DFT results

Ti2Sn3S7Se3 in #156 / r2SCAN+D3(BJ) / heat of formation -0.90 eV/atom
B2 CoGa in #221 / MS-PBEl / average volume per atom 11.6 A^3/atom; vs measured: volume 11.98 Å³/atom (diffraction)